Calculated properties

B2 cesium chloride, under biaxial strain of +0.5% in the (001) plane / DFT (LDA) (remark: without LO-TO splitting) / top optical phonon 110 cm⁻¹ [measured: CsCl (Pm-3m): highest zone-centre phonon 101 cm⁻¹ (film, far-infrared transmission)]
α-titanium nitride bromide (Pmmn), -4.5% [001] uniaxial strain, lateral dimensions fixed / PBE+D3(BJ) (remark: without LO-TO splitting) / top optical phonon 645 cm⁻¹
Pd<sub>2</sub>Pb<sub>3</sub> (P-3m1) / PET-MAD-S 1.6 (machine-learned potential) (remark: without LO-TO splitting) / top optical phonon 102 cm⁻¹
RbCs<sub>3</sub>BrICl<sub>2</sub> (P4/mmm) / DFT (LDA) (remark: without LO-TO splitting) / top optical phonon 127 cm⁻¹
zinc-blende indium antimonide (F-43m), under biaxial strain of +1% in the (111) plane / PET-OMat-S (machine-learned potential) (remark: without LO-TO splitting) / top optical phonon 159 cm⁻¹ [measured: unstrained InSb (zinc blende, F-43m): highest zone-centre phonon 180 cm⁻¹ (Raman spectroscopy)]
titanium orthosilicate (F-43m), under biaxial strain of +1.5% in the (001) plane / DFT-PBE (remark: without LO-TO splitting) / top optical phonon 1041 cm⁻¹
Pd<sub>2</sub>AgRu (Fm-3m) / PET-OMat-S (machine-learned potential) (remark: without LO-TO splitting) / top optical phonon 175 cm⁻¹
CaCdSn2 (P4/mmm), +2.4% biaxial strain in the (001) plane, other dimensions held / DFT-PBE (remark: without LO-TO splitting) / top optical phonon 175 cm⁻¹